DFT results

## InAlN2 (Pmn21), (100) surface, 8.2 Å film
HSE06@PBE results
ionization energy: 6.2 eV

## Mg2CdSe2S (Cmc21)
DFT-PBEsol results
volume: 26 Å³/atom

## tetragonal ordered PbSe0.5S0.5(110) slab (P4/mmm, No. 123), 6.1 Å slab
DFT (LDA) results
conduction band minimum below the vacuum level: 3.4 eV

## Bi5SbSe9, freestanding sheet
PBE+D3(BJ) results
remark: doubtful: it includes the strain energy of another functional's geometry
formation energy: -0.3 eV atom⁻¹

## monoclinic ordered W0.5Mo0.5Si2(100) slab (C2/m, No. 12), 3.9 Å slab
WC results
remark: doubtful: it includes the strain energy of another functional's geometry
surface energy σ: 2.5 J/m2

## L11 PtCu (R-3m), (11-20) surface, 6.8 Å film
MEAM (force field) results
surface energy σ: 1.9 J/m2

## tetragonal WMoCuAl5 (P4/mmm, No. 123), point defect Mo_Al⁰ (next to 8 Al and 4 W), 32-atom cell, μ_i = μ_i(pure element)
SevenNet-l3i5 (machine-learned potential) results
defect formation enthalpy ΔH_f: 1.2 eV

## tetragonal In2AlAs3 (I-4m2, No. 119), point defect Si_As (next to 2 Al and 2 In), 1/15 substitution
DFT-r2SCAN results
calculated largest energy gap near the Fermi level: 0.782 eV
calculated gap between the highest occupied and lowest unoccupied levels: 0.000 eV

## HfZrTi4N6 (C2)
DFT (LDA) results
formation energy: -2.4 eV atom⁻¹

## L12-ordered Fe3Pt(111) slab, 8.5 Å slab
DFT-PBE results
mean density of states in a window of roughly ±0.2 eV centred on E_F: 1.200 states/eV per atom
spin polarization near the Fermi level: -61.15 %
largest local spin magnetic moment μ_spin: 2.822 μ_B

## NbW3S8 (Pmm2), neutral Nb-on-W antisite (site 3 of 3), 24-atom cell
PBE+D3(BJ) results
average displacement of first-nearest-neighbor atoms away from the defect site: 0.028 angstrom
max. displacement of host atoms: 0.031 angstrom

## anatase HfO2(100) slab (I4_1/amd, No. 141), 4.0 Å slab
PBE0@PBE results
calculated direct band gap: 6.970 eV
experiment: bulk HfO2 (monoclinic, P21/c): smallest direct gap 5.61 eV (powder, 300 K, diffuse reflectance)

## Tl3ClBr2 (P-6m2), Pb substituting for Tl (next to 6 Br), under -2.4% of biaxial strain in the (0001) plane (on the ordered crystal's own axes), 1 in 12
PBE+rVV10L results
remark: doubtful
total magnetic moment per cell: 0.339 μ_B
largest local spin magnetic moment μ_spin: 0.099 μ_B

## CaF2-type NiSi2(110) slab, 11.5 Å slab
revPBE results
WF: 4.4 eV
experiment: NiSi2 (Fm-3m): work function 5.03 eV

## beta-PbO, freestanding sheet, 1-layer slab
GLLB-SC results
electron effective mass: 0.44 mₑ

## tetragonal YSc3InN5(110) slab (I4mm, No. 107), 9.2 Å slab
DFT-PBEsol results
conduction band minimum below the vacuum level: 2.9 eV

## hexagonal SrPtAs (P6_3/mmc, No. 194)
DFT (LDA) results
remark: doubtful
mean density of states in a window of roughly ±0.4 eV centred on E_F: 0.540 states/eV per atom

## trigonal Sn6C5Ge (P3m1, No. 156), point defect Ga_Sn (site 3 of 6), dopant: Ga, 5.56%
r2SCAN+rVV10 results
mean density of states in a window of roughly ±0.4 eV centred on E_F: 0.067 states/eV per atom

## rhombohedral BiSbSeTe2 (R3m, No. 160), point defect Sn_Sb, 25% Sn-doped, under +2.4% (0001) epitaxial strain
PBE+D3(BJ) results
a-axis length: 4.346 angstrom
c: 28.63 angstrom
mean distance between the dopant and its 6 nearest neighbours: 3.041 angstrom
ΔV/V (per-atom volumes): -0.312 %

## brookite (TiO2)
PET-OMat-S+D3(BJ) (machine-learned potential) results
volume: 11 Å³/atom
experiment: volume 10.72 Å³/atom (diffraction)

## macedonite (PbTiO3), point defect Pb_Ti⁰, 30-atom cell, μ_i = μ_i(pure element)
DFT-PBE results
remark: doubtful: it includes the strain energy of another functional's geometry
defect formation enthalpy ΔH_f: 8.3 eV

## YPtBi (F-43m), (110) surface, 11.9 Å film
DFT-PBEsol results
remark: doubtful: it includes the strain energy of another functional's geometry
surface energy σ: 1.2 J/m2

## AlN (Fm-3m), (110) surface, 21.5 Å film
DFT-PBEsol results
average distance from each atom to its closest neighbor: 1.991 angstrom
film thickness t from the outermost nuclear positions: 19.94 angstrom
minimum distance between any two atoms: 1.927 angstrom

## K2WBr2Cl4 (I4/mmm)
DFT-PBE results
mass per unit volume: 3.526 g/cm³
average distance from each atom to its closest neighbor: 2.681 angstrom
a-axis length: 7.140 angstrom
c: 10.41 angstrom
nearest-neighbor distance averaged over Cl atoms: 2.377 angstrom
nearest-neighbor distance averaged over Br atoms: 2.552 angstrom

## triclinic Li4SnO4 (P-1, No. 2)
PBEsol0 results
calculated band gap: 3.5 eV

## trigonal ordered Cd0.5Hg0.5Se(11-20) slab (P3m1, No. 156), 6.5 Å slab
DFT-PBEsol results
ionization energy: 5.7 eV

## monoclinic SnPtSSe3 (Pm, No. 6), freestanding sheet, 1-layer slab
PBE+D3(BJ) results
electron effective mass: 0.48 mₑ

## orthorhombic ordered GaAs0.2Sb0.8(100) slab (Imm2, No. 44), 6.5 Å slab
WC results
ionization energy: 4.6 eV

## orthorhombic ordered Hf0.25Zr0.75O2 (Pmm2, No. 25), point defect Nb_Zr (site 1 of 2), 1/6 substitution
revPBE results
total magnetic moment per cell: 1 μ_B
largest local spin magnetic moment μ_spin: 0.717 μ_B

## cubic ordered Ge0.125Si0.875 (P-43m, No. 215), point defect Si_i⁰, supercell of 32 atoms, under silicon-rich conditions
DFT-PBE results
remark: doubtful: it includes the strain energy of another functional's geometry
defect formation enthalpy ΔH_f: 3.9 eV

## tetragonal ordered W0.5Mo0.5Ge0.5Si1.5(110) slab (P4mm, No. 99), 4.6 Å slab
DFT-PBEsol results
surface energy σ: 2.2 J/m2

## tetragonal ordered CuAl0.5Ga0.5S2 (I-4, No. 82)
rev-vdW-DF2 results
volume: 19 Å³/atom